DFT results

1. PtPbCSn (space group P3m1): MACE-MPA-0 (machine-learned potential) energy of formation 0.49 eV per atom
2. HfZrGe2Se8 (space group C222), at 1 GPa: DFT-PBEsol volume 26.6 Å³ per atom
3. Ge2N8Si3Sn (space group No. 6), +1.2% biaxial strain in the (010) plane: DFT-PBE longest distance from Sn to its first shell of neighbours 2.039 Å, strain normal to the (010) plane -0.407 %
4. Mo (space group Im-3m): DFT-PBEsol density of states within about 0.2 eV of the Fermi level 0.615 states/eV per atom, mean Fermi velocity 8.058 10⁵ m/s, shear modulus (Hill average) 126.5 GPa, Young's modulus (Hill average) 329.9 GPa, elastic constant C11 496.7 GPa, elastic constant C12 173.7 GPa [lab value: shear modulus 117 GPa (297 K), Young's modulus 324 GPa (bcc), C11 465 GPa (bcc, single crystal), C12 163 GPa (body-centered cubic, quoted earlier experiment)]
5. O3Y2 (space group No. 11), +1.5% biaxial strain in the (010) plane, other dimensions held: DFT-PBE calculated smallest direct gap 2.873 eV [lab value: unstrained O3Y2 (Ia-3): band gap 5.6 eV (approximate value)]
6. GeSi (space group No. 9): DFT (r2SCAN) calculated smallest direct gap 0.846 eV
7. BrGaS (space group No. 59), -3.6% uniaxial strain along [010]: HSE06@PBE calculated smallest direct gap 2.096 eV
8. Sb4SeTe (space group No. 164), +1.5% uniaxial strain along [0001]: DFT-PBEsol (remark: doubtful) density of states within about 0.4 eV of the Fermi level 0.436 states/eV per atom
9. Nb9Fe4Ge (space group I4/mcm): DFT-PBE largest spin moment on one atom 1.620 μB
10. orthorhombic GdO3Sc, +2% biaxial strain in the (001) plane: DFT-PBE lattice constant a 5.899 Å, lattice constant b 8.185 Å, lattice constant c 5.427 Å, density 6.342 g/cm³, mean distance to the nearest neighbour 2.152 Å, shortest distance from Gd to its first shell of neighbours 2.269 Å [lab value: GdO3Sc (orthorhombic perovskite, Pnma): a = 5.481, c = 7.929 Å (Pbnm setting, on the paper's own axes); unstrained GdO3Sc (perovskite, Pnma): density 6.638 g/cm³ (from unit-cell volume)]
11. Pb2ZrRuO6 (space group P4/mmm): AM05 (remark: doubtful: it includes the strain energy of another functional's geometry) energy of formation -1.72 eV per atom
12. CN4Nb3V2 (space group No. 38), +1.5% biaxial strain in the (010) plane: DFT-PBEsol density of states within about 0.2 eV of the Fermi level 0.407 states/eV per atom, energy relative to the unstrained cell 9.329 meV/atom, mean in-plane stress, positive in tension 10.32 GPa
13. Ni6PdPt (space group No. 25), spins ferromagnetic: DFT (r2SCAN) net moment 0.68 μB per atom
14. InN6Sc4Y (space group No. 8), +2% biaxial strain in the (100) plane: PET-OMAD-S (machine-learned potential) energy relative to the unstrained cell 10.17 meV/atom, mean in-plane stress, positive in tension 6.556 GPa
15. Zn2NCl (space group P3m1), +1% biaxial strain in the (0001) plane: SevenNet-0+D3(BJ) (machine-learned potential) lowest optical phonon at the zone centre (negative if imaginary) 59.37 cm⁻¹
16. ZrSiO4 (space group F-43m), -1.5% biaxial strain in the (110) plane, other dimensions held: DFT-PBEsol lowest optical phonon at the zone centre (negative if imaginary) -96.53 cm⁻¹
17. N2SSeSn (space group No. 119): DFT-PBE lowest optical phonon at the zone centre (negative if imaginary) -84.66 cm⁻¹
18. NiPdSi2 (space group No. 11), -0.75% biaxial strain in the (001) plane: DFT-PBEsol density of states within about 0.2 eV of the Fermi level 0.321 states/eV per atom, energy relative to the unstrained cell 1.324 meV/atom, mean in-plane stress, positive in tension -2.002 GPa
19. PtSe8Sn2Zr (space group No. 12), on the lattice of ZrSn2PtS8: rSCAN (remark: doubtful: the gap is so narrow that the bands may be crossed or inverted) calculated band gap 0.06 eV
20. Cd2S3SeZn2 (space group No. 156): PET-OMat-S (machine-learned potential) volume 24.0 Å³ per atom
21. Cu2LaSi2 (space group No. 139): DFT-PBE density of states within about 0.2 eV of the Fermi level 0.288 states/eV per atom
22. L21-AlNi2Ti: DFT-PBEsol volume 12.4 Å³ per atom
23. B-O5Ta2 (space group No. 15), +2.25% biaxial strain in the (010) plane: r2SCAN+rVV10 calculated band gap 3.35 eV [lab value: unstrained O5Ta2 (Amm2): band gap 4.0 eV (powder, diffuse reflectance)]
24. NaCl-type AsTb, +0.5% uniaxial strain along [110]: DFT (r2SCAN) net moment 3.00 μB per atom
25. SrSc2TiO6 (space group R3): DFT-PBEsol calculated smallest direct gap 3.541 eV
26. AlGaInSb3 (space group No. 156): PBE0 calculated band gap 0.00 eV
27. Na2NbO6Ta (space group No. 6): SevenNet-l3i5 (machine-learned potential) lowest optical phonon at the zone centre (negative if imaginary) 40.68 cm⁻¹
28. F2OTi (space group No. 123), at 6 GPa: WC calculated band gap 2.16 eV [lab value: F2OTi (cubic, Pm-3m) at ambient pressure: band gap 2.97 eV (powder, UV-Vis diffuse reflectance)]
29. Cd4S3Se (space group No. 166), at 1.5 GPa: DFT-PBE volume 21.1 Å³ per atom
30. Cd3Zn3STe5 (space group Cm), -1% biaxial strain in the (001) plane: DFT (LDA) calculated smallest direct gap 0.658 eV
31. S2Te2VW (space group No. 156): rVV10 net moment 0.12 μB per atom
32. Al2BiLaO6 (space group No. 121): DFT-PBE lattice constant a 5.377 Å, lattice constant c 7.691 Å, density 7.435 g/cm³, mean distance to the nearest neighbour 2.039 Å